## TlSe-type thallium indium telluride
PET-OMAD-S (machine-learned potential) results
average volume per atom: 32 Å^3/atom
experiment: volume = 32.38 Å³/atom (diffraction)